Computed values

According to r2SCAN+rVV10, the nickel telluride NiTe₃ (space group Pnnm, orthorhombic) has a ΔEf of -0.13 eV per atom.

At the r2SCAN+rVV10 level, Rb2CrSe3 (space group C2/m) shows a ΔEf of -1.05 eV per atom.

At the r2SCAN+rVV10 level, the barium protactinium tungsten nitride BaPaW₂N₆ (space group P4/mmm, tetragonal) shows a ΔEf of -1.19 eV per atom.

According to r2SCAN+U, Ni₃Li₂O₂F₄ (space group C2/m, monoclinic) has a ΔEf of -2.17 eV per atom.

According to r2SCAN+rVV10, BaScSi (space group P4/nmm) has a ΔEf of -0.58 eV per atom.

At the HSEsol level, AlCaSr₂O₄F (space group P4/mbm, tetragonal) shows a ΔEf of -3.28 eV per atom.

At the r²SCAN level, BiFeCl4 (space group Pban) shows a ΔEf of -1.02 eV per atom.

At the PBE0 level, Al₂NiGeO₆ (space group R3, rhombohedral) shows a ΔEf of -2.39 eV per atom.

At the GGA-PBEsol level, barium aluminum silicate (BaAl₂Si₂O₈) (space group P4₂22, tetragonal) shows a ΔEf of -2.91 eV per atom. In the lab, BaAl2Si2O8 (phase not stated) shows a formation enthalpy of -4222.1 kJ/mol (298 K).

At the r²SCAN level, Ta₁₈EuLi₁₇O₃₅N (space group Cm, monoclinic) shows a ΔEf of -2.52 eV per atom.

At the r2SCAN+rVV10 level, the indium gallium sulfide In₂Ga₄S₉ (space group P4̄n2, tetragonal) shows a ΔEf of -0.73 eV per atom.

At the r2SCAN+rVV10 level, the silver zinc gallium sulfide AgZnGaS₃ (space group Cm, monoclinic) shows a ΔEf of -0.72 eV per atom.

At the r²SCAN level, the dysprosium gallium oxide Dy₃GaO₆ (space group Cmc2₁, orthorhombic) shows a ΔEf of -3.49 eV per atom.

According to r²SCAN, the scandium cobalt antimonide ScCoSb (space group F4̄3m, cubic) has a ΔEf of -0.62 eV per atom.

At the r²SCAN level, intermetallic Ni₆Zn₂Ga₃Al (space group P3m1, trigonal) shows a ΔEf of -0.39 eV per atom.

According to r²SCAN, IrInCs₂Te₂Se₂ (space group R3̄m, rhombohedral) has a ΔEf of -0.82 eV per atom.

According to r²SCAN, SrTa2N2 (space group R-3m) has a ΔEf of -1.03 eV per atom.

At the r²SCAN level, Sr2SnGeO6 (space group I4/m) shows a ΔEf of -2.46 eV per atom.

At the r²SCAN level, β-bismuth sesquioxide shows a ΔEf of -1.27 eV per atom. Experiment gives Bi2O3 (monoclinic, P21/c) a formation enthalpy of -574 kJ/mol (298 K).

At the r²SCAN level, rhombohedral potassium metaniobate (space group R3m, rhombohedral) shows a ΔEf of -2.78 eV per atom. Experimentally, KNbO3 (orthorhombic perovskite, Amm2) has a formation enthalpy of -1336 kJ/mol (powder, 298 K, oxide melt solution calorimetry with thermochemical cycle).

According to r2SCAN+rVV10, the molybdenum cadmium arsenide MoCd₇As₁₆ (space group I222, orthorhombic) has a ΔEf of -0.02 eV per atom.

At the r²SCAN level, Lu15In4HfN20H (space group R3m) shows a ΔEf of -1.56 eV per atom.

At the r²SCAN level, MgSi₁₀B₂O₂₄ (space group Cm, monoclinic) shows a ΔEf of -2.89 eV per atom.

According to r²SCAN, GaSiO₃ (space group P3̄1m, trigonal) has a ΔEf of -2.46 eV per atom.

At the r²SCAN level, PtBi₃Ge₂O₁₁ (space group P222, orthorhombic) shows a ΔEf of -1.35 eV per atom.

At the r²SCAN level, ordered Hf₀.₅Zr₀.₅O₂ (space group P1̄, triclinic) shows a ΔEf of -3.74 eV per atom.

According to r²SCAN, the sodium magnesium ruthenium hydride Na₂MgRuH₆ (space group Fm3̄m, cubic) has a ΔEf of -0.31 eV per atom.

According to r²SCAN, the hafnium vanadium silicide Hf₂V₃Si (space group P6₃/mmc, hexagonal) has a ΔEf of -0.34 eV per atom.

At the r²SCAN level, intermetallic K₃Pd₈Hg (space group R3̄m, rhombohedral) shows a ΔEf of -0.07 eV per atom.

At the r²SCAN level, Ba3In6Al6Si6O32F2 (space group P-1) shows a ΔEf of -2.89 eV per atom.

At the r²SCAN level, the rhodium cobalt antimonide Rh₂CoSb (space group I4/mmm, tetragonal) shows a ΔEf of -0.24 eV per atom.

According to r2SCAN+rVV10, ordered CdSe₀.₅S₀.₅ (space group R3̄m, rhombohedral) has a ΔEf of -0.70 eV per atom.